According to r²SCAN+rVV10, the (101̄7) facet of anti-CdCl2-type Cs₂O (R3̄m, #166) has a surface energy σ of 0.20 J/m^2.
According to r²SCAN+rVV10, Au₂CuCsS₂ (C2/m, #12) has a formation energy of -0.55 eV atom⁻¹.
At the HSE06+D3 level, Mg2GeSe4 (I-4) shows a calculated E_g (direct) of 2.71 eV, a mass per unit volume of 4.19 g/cm3 and a decomposition energy (negative if stable) of 87 meV atom⁻¹. In experiments on Mg2GeSe4 (orthorhombic, Pnma), the band gap is 2.02 eV (single crystal).
According to r²SCAN, ScCuBa₂O₄ (P4/mmm, #123) has a net spin moment of 0.00 Bohr magnetons per atom.
According to r²SCAN, Bi₃Ni₁₃As₁₂ (R3̄m, #166) has a mass per unit volume of 8.59 g/cm3, a decomposition energy (negative if stable) of 35 meV atom⁻¹, an atomization energy per atom of 3.87 eV atom⁻¹ and an electronic density of states at the Fermi level N(E_F) of 0.45 per eV per atom.
According to r²SCAN+rVV10, KAsO₂ (Pbcm, #57) has a cell volume per atom of 17.3 Å³ per atom. Measurements on KAsO2 (Pbcm) find a volume of 18.03 Å³/atom (diffraction).
At the PBE surface energies in the Wulff construction level, face-centered cubic iridium shows an area fraction of {100} facets of 11.1 % and a relative surface area of the dominant facets of 79.3 %.
According to r²SCAN, the (111) facet of Mg₂LaSi₂ (P4/mmm, #123) has a WF of 3.80 eV.
At the VASP (PBEsol with hybrid band edges) level, 10^19.6 cm⁻³ Na-doped SnSe from growth at 495 °C and anion share 0.5 shows a log10 of the hole concentration in cm⁻³ of 19.60, a compensating charge density (log10 of the value in cm⁻³) of 17.06 and a dopant supersaturation of -0.0674 eV.
At the r²SCAN level, Mg₁₃Sc₄Nd₃ (P4mm, #99) shows a formation energy of -0.08 eV atom⁻¹.
According to band alignment in G0W0 (on r²SCAN's bands), the (0001) surface of Li2PdCl6 (P-31m) has a quasiparticle ionisation energy (IE) from G_0W_0 of 9.39 eV and an electron affinity χ at the G_0W_0 level of 5.58 eV.
According to PBE, H–Si–Si(O)(O)–F surface dimer (ε = −1.5%) has a strain and steric energy penalty of 0.74 eV per dimer and an ionization potential of 5.42 eV.
According to PBE, In₂YNaBr₆ (P2₁/c, #14) has a mass per unit volume of 3.95 g/cm3, a decomposition energy (negative if stable) of -4 meV atom⁻¹ and an atomization energy per atom of 3.18 eV atom⁻¹.
According to r²SCAN, the (101̄1) facet of GaTi₂N MAX phase has a surface energy σ of 2.02 J/m^2.
According to r²SCAN+D4, ZrNF (Pmmn, #59) has a formation energy of -2.80 eV atom⁻¹.
At the r²SCAN+rVV10 level, the (211) facet of ThPt₃S₄ (Pm3̄n, #223) shows a WF of 4.61 eV.
According to HSE06+D3, ZnScON (P3m1) (no spin) has a calculated band gap of 3.17 eV.
According to PBE, the (010) surface of PtAl (Cmcm) has a surface energy σ of 0.46 J/m^2.
According to r²SCAN, SnOs₃Mg₈H₁₈ (Pm3̄m, #221) has a cell volume per atom of 9.8 Å³ per atom.
At the r²SCAN level, the (10-2) surface of AcPt2Si2 (C2/m) shows a surface energy σ of 1.15 J/m^2.
At the PBE level, KTa3N5 (Cmcm) shows a formation energy of -0.81 eV atom⁻¹.
According to r²SCAN, ScGaO2(OH)2 (Pm) has a formation energy of -2.24 eV atom⁻¹.
According to our DFT code (PBE), a Σ5(210) boundary in iron decorated with sulfur and yttrium has a grain boundary energy (GBE) of -1.86 J/m^2, a segregation energy E_seg of -1.96 eV per solute and a GB excess volume of 2.01 Å.
At the DFT code (r²SCAN) level, 10^19.8 cm⁻³ Be-doped GaAs from growth at 800 °C and anion share 0.55 shows a log10 of the hole concentration in cm⁻³ of 19.80, a log10 concentration at the solubility limit (at./cm³) of 20.67 and a dopant supersaturation of -0.472 eV.